compound; symmetry; method; ΔEf [eV/atom]; measured
triclinic PbHg2O2(SO4); No. 2; r²SCAN; -1.11; -
orthorhombic Ti2Co3Ni3; No. 47; r²SCAN; -0.31; -
tetragonal TaAu2Zn; No. 123; r²SCAN; -0.14; -
Rb2Ba2IrO6; C2/m; r²SCAN; -1.81; -
rhombohedral AcAl3(BO3)4; No. 155; r²SCAN; -3.05; -
monoclinic Ce2PtP2O; No. 12; r²SCAN; -2.05; -
orthorhombic V5CrMn6; No. 71; r²SCAN; -0.20; -
rhombohedral Zr2Ag2Zn15; No. 166; r²SCAN; -0.18; -
monoclinic ScZrFeSi2; No. 12; r²SCAN; -0.76; -
monoclinic Ba8Pd2PtAu; No. 10; r²SCAN; -0.55; -
CaMnO3; I4/mcm; r2SCAN+U; -2.53; CaMnO3 (Pnma): formation enthalpy -1238 kJ/mol, or -2.566 eV/atom (powder)
hexagonal Gd6CoTe2; No. 189; r2SCAN+rVV10; -0.74; -
monoclinic Ca2Ag2US6; No. 12; r2SCAN+rVV10; -1.38; -
orthorhombic V12RhGe3; No. 47; r²SCAN; -0.37; -
Na2HfSnS4; P2/m; r²SCAN; -1.35; -
Zr6AlSb2; P-62m; r²SCAN; -0.67; -